{"formula": "cobalt diphosphide", "sg": "P21/c", "xc": "BEEF-vdW", "cell volume per atom [Å³/atom]": 13}
{"formula": "Hf3Si2", "sg": "P4/mbm", "xc": "OFR2", "cell volume per atom [Å³/atom]": 18}
{"formula": "NbMn2", "sg": "P63/mmc", "xc": "r²SCAN", "cell volume per atom [Å³/atom]": 15}
{"formula": "RuIn3", "sg": "P42/mnm", "xc": "r2SCAN+D3", "cell volume per atom [Å³/atom]": 22}
{"formula": "B19 TiPt", "observed": "TiPt (Pm-3m): volume = 16.26 Å³/atom (diffraction)", "xc": "BEEF-vdW", "cell volume per atom [Å³/atom]": 16}
{"formula": "PbFCl-type lanthanum oxychloride", "observed": "volume = 19.47 Å³/atom (293 K, diffraction)", "xc": "rVV10", "cell volume per atom [Å³/atom]": 20}
{"formula": "CsTmCdTe3", "sg": "Cmcm", "observed": "volume = 36.54 Å³/atom (293 K, diffraction)", "xc": "r2SCAN+D3", "cell volume per atom [Å³/atom]": 36}
{"formula": "tetragonal CsO2", "sg": "I4/mmm", "observed": "volume = 24.55 Å³/atom (diffraction)", "xc": "MACE-MPA-0 (a learned potential that was trained on PBE), at its own relaxed structure and not DFT's", "cell volume per atom [Å³/atom]": 24}
{"formula": "Ba2YCu3O7", "sg": "Pmmm", "observed": "volume = 13.28 Å³/atom (diffraction)", "xc": "GGA-PBE", "cell volume per atom [Å³/atom]": 14}
{"formula": "LiF", "sg": "Fm-3m", "observed": "volume = 8.17 Å³/atom (diffraction)", "xc": "PET-OMat (a learned potential that was trained on PBE), at its own relaxed structure and not DFT's", "cell volume per atom [Å³/atom]": 8}
{"formula": "tetragonal CsAuCl3 perovskite", "sg": "I4/mmm", "observed": "volume = 30.49 Å³/atom (diffraction)", "xc": "r2SCAN+D4", "cell volume per atom [Å³/atom]": 30}
{"formula": "SrB4O7", "sg": "Pmn21", "observed": "volume = 8.42 Å³/atom (diffraction)", "xc": "r2SCANh", "cell volume per atom [Å³/atom]": 8}
{"formula": "Na2In2SiS6", "sg": "Cc", "observed": "volume = 24.43 Å³/atom (293 K, diffraction)", "xc": "revPBE", "cell volume per atom [Å³/atom]": 27}
{"formula": "Bi2Mo2O9", "sg": "P21/c", "observed": "volume = 14.81 Å³/atom (diffraction)", "xc": "r2SCAN+D3", "remark": "D3 may have made this false", "cell volume per atom [Å³/atom]": 15}
{"formula": "hcp yttrium", "sg": "P63/mmc", "observed": "volume = 33.18 Å³/atom (diffraction)", "xc": "PBEsol, at 300 K with vibrations, on the crystal relaxed again in that", "cell volume per atom [Å³/atom]": 32}
{"formula": "tetrahydroxydiboron", "sg": "P21/c", "observed": "volume = 8.98 Å³/atom (273 K, diffraction)", "xc": "rVV10", "cell volume per atom [Å³/atom]": 9}
{"formula": "rock-salt YN", "sg": "Fm-3m", "observed": "volume = 14.50 Å³/atom (diffraction)", "xc": "revPBE", "cell volume per atom [Å³/atom]": 15}
{"formula": "Cs2CuNbSe4", "sg": "Fddd", "observed": "volume = 33.39 Å³/atom (293 K, diffraction)", "xc": "RPBE", "cell volume per atom [Å³/atom]": 39}
{"formula": "Fe2BP3O12", "sg": "P63/m", "observed": "volume = 11.49 Å³/atom (293 K, diffraction)", "xc": "r2SCAN0", "cell volume per atom [Å³/atom]": 11}
{"formula": "brucite magnesium hydroxide", "sg": "P-3m1", "observed": "volume = 8.20 Å³/atom (diffraction)", "xc": "PET-OMATPES (a learned potential that was trained on r2SCAN), at its own relaxed structure and not DFT's", "cell volume per atom [Å³/atom]": 8}
{"formula": "zinc arsenide", "sg": "P42/nmc", "observed": "volume = 20.33 Å³/atom (diffraction)", "xc": "optB86b-vdW", "cell volume per atom [Å³/atom]": 21}
{"formula": "Fe2P-type Pt2Ge", "sg": "P-62m", "xc": "PBE0", "cell volume per atom [Å³/atom]": 15}
{"formula": "åkermanite (dicalcium magnesium disilicate)", "observed": "volume = 12.81 Å³/atom (300 K, diffraction)", "xc": "GGA-PBEsol", "cell volume per atom [Å³/atom]": 13}
{"formula": "BeI2", "sg": "I41/acd", "observed": "volume = 33.01 Å³/atom (diffraction)", "xc": "MS2", "cell volume per atom [Å³/atom]": 36}